Simulation summary

Q: What does PET-OMAD-S (machine-learned potential) give for AuHgS [Cmcm] (remark: doubtful: it relaxed to a cell whose proportions differ from the given one's by over 8%)?
A: The mean atomic volume is 23.6 A^3/atom.

Q: What does vdW-DF3-opt1 give for ordered Sn0.375Si0.625 [Pmm2] (remark: doubtful: it includes the strain energy of another functional's geometry)?
A: The heat of formation is 0.15 eV/atom.

Task: estimate the r2SCAN meta-GGA result for MnIr2Sn [Fm-3m].
Answer: density of states within about 0.2 eV of the Fermi energy 0.284 states/eV per atom, average Fermi velocity 5.700 10⁵ m/s, DOS spin polarization near EF 91.42 % and highest spin moment of any atom 3.960 Bohr magnetons

Task: estimate the PET-MAD-S 1.6+D3(BJ) (machine-learned potential) result for ZrSnS2Se2 [P3m1] ((0001)-plane biaxial strain: +1.2%).
Answer: E_strain 3.418 meV/atom and mean biaxial stress (tension positive) 1.781 GPa

Q: What does DFT (PBEsol) give for Mg5Ag6Al [Immm] (on the lattice of Mg5Ag6In)?
A: The B0 is 66 GPa.

When Cu2CdSiS4 (Pmn21) is measured, the volume is 19.24 Å³/atom (diffraction).
Q: What does PET-OMAD-S (machine-learned potential) give for Cu2CdSiS4 [I-42m]?
A: The mean atomic volume is 18.6 A^3/atom.

Q: What does WC give for YNiLi [Pmma]?
A: The density of states within about 0.2 eV of the Fermi energy is 0.764 states/eV per atom.

Q: What does TM give for TaCo4Au [F-43m] (remark: doubtful)?
A: The net magnetic moment μ is 0.73 μ_B/atom.

Q: What does HSE06 hybrid DFT give for VTe2 [P63mc] (at 1 GPa) (remark: doubtful)?
A: The highest spin moment of any atom is 1.815 Bohr magnetons.

Task: estimate the DFT (PBEsol) result for FeIrSe3 [Cmc21].
Answer: density of states within about 0.2 eV of the Fermi energy 0.417 states/eV per atom

Q: What does BEEF-vdW give for MgZrN2 [I41/amd]?
A: The B0 is 184 GPa.

Task: estimate the DFT (PBEsol) result for Ag2Se [P-3m1] (remark: doubtful).
Answer: average Fermi velocity 4.509 10⁵ m/s

Task: estimate the r2SCAN+D3(BJ) result for C7H9NO2Se [P1].
Answer: heat of formation -0.14 eV/atom

Q: What does DFT (PBEsol) give for Mn2CoMg [F-43m] (remark: doubtful)?
A: The density of states within about 0.2 eV of the Fermi energy is 1.049 states/eV per atom, the average Fermi velocity is 1.495 10⁵ m/s, the DOS spin polarization near EF is 86.53 % and the highest spin moment of any atom is 2.759 Bohr magnetons.

Q: What does DFT (PBEsol) give for ZrCuF6 [Fm-3m] (constrained to the ZrAuF6 lattice) (remark: doubtful: the average over energy may be far from the value at the Fermi level itself, and can even change the other way)?
A: The density of states within about 0.2 eV of the Fermi energy is 0.546 states/eV per atom.

Q: What does r2SCAN+D3(BJ) give for BeZnSeTe [Pmm2] ((010)-plane biaxial strain: -2%)?
A: The mean atomic volume is 21.5 A^3/atom.

Task: estimate the r2SCAN meta-GGA result for ZrIr6Al [P4/mmm] ([001] axis strained uniaxially by +2%).
Answer: mean atomic volume 14.9 A^3/atom

Task: estimate the DFT (PBEsol) result for VCoNiSi3 [R3m].
Answer: strong-absorption onset (α = 10 μm⁻¹) 1.113 eV, reflectivity at 589 nm 52.35 %, n(589 nm) 4.689, 589 nm extinction coefficient 2.645, n(193 nm) 1.691 and 193 nm extinction coefficient 2.702

Q: What does r2SCAN meta-GGA give for InAl3BAs5 [Cm]?
A: The hole conductivity effective mass (directional harmonic mean) is 0.216 m0.

Task: estimate the SevenNet-0 (machine-learned potential) result for Ag4Cu3Al [I4/mmm] (+3.6% uniaxial deformation along [001], cell otherwise fixed).
Answer: E_strain 6.922 meV/atom and axial stress under uniaxial loading (tensile positive) 3.932 GPa

Task: estimate the PET-OMat-S (machine-learned potential) result for Co2In [P63/mmc].
Answer: lowest zone-center optical phonon frequency (negative if imaginary) -96.39 cm⁻¹

Q: What does EAM (force field) give for Co2Pb3 [P-3m1] (remark: doubtful: it relaxed to a cell whose proportions differ from the given one's by over 8%)?
A: The elastic stiffness c11 is 78.65 GPa, the elastic stiffness c12 is 78.62 GPa, the elastic stiffness c13 is 48.60 GPa, the elastic stiffness c33 is 83.25 GPa and the elastic stiffness c44 is 18.34 GPa.

Task: estimate the r2SCAN meta-GGA result for MoFeB2 [Pnma].
Answer: heat of formation -0.22 eV/atom

Q: What does r2SCAN meta-GGA give for Co2RhNi2Al5 [Amm2] ((010)-plane biaxial strain: +1%)?
A: The a-axis length is 2.875 angstrom, the lattice parameter b is 4.061 angstrom, the cell parameter along the c axis is 20.66 angstrom, the ρ is 6.516 g/cc, the mean nearest-neighbour distance is 2.476 angstrom and the distance from rhodium to the closest atom in its first coordination shell is 2.488 angstrom.

Q: What does HSE06 hybrid DFT give for VCu3 [Pm-3m]?
A: The net magnetic moment μ is 0.98 μ_B/atom.

Q: What does r2SCAN meta-GGA give for ordered Hf0.5Zr0.5N [C2/m] (+1% biaxial strain parallel to (001), zero out-of-plane strain)?
A: The density of states within about 0.4 eV of the Fermi energy is 0.309 states/eV per atom, the E_strain is 4.413 meV/atom and the mean biaxial stress (tension positive) is 6.192 GPa.

Task: estimate the r2SCAN meta-GGA result for InY2Al4N7 [R3m].
Answer: heat of formation -1.25 eV/atom

Q: What does r2SCAN meta-GGA give for CsBe4As3 [P4/mmm] ([001] axis strained uniaxially by +1.5%)?
A: The mean atomic volume is 19.1 A^3/atom.

Task: estimate the r2SCAN meta-GGA result for an isolated sheet of NbMoTe4.
Answer: mean nearest-neighbour distance 2.747 angstrom, separation of the outermost nuclei along the surface normal 3.759 angstrom, a-axis length 3.628 angstrom, lattice parameter b 6.263 angstrom and average Mo-site bond length (6 nearest neighbors) 2.748 angstrom

Task: estimate the DFT (PBEsol) result for MgAsP [Pna21].
Answer: heat of formation -0.27 eV/atom

Q: What does r2SCAN meta-GGA give for SrFeCr2O8 [P-3m1] ([11-20] axis strained uniaxially by +1%)?
A: The mean atomic volume is 14.3 A^3/atom.

Q: What does MACE-MPA-0 (machine-learned potential) give for Sr2Pt6Si [C2/m] ([100] axis strained uniaxially by -1.5%)?
A: The mean atomic volume is 18.9 A^3/atom.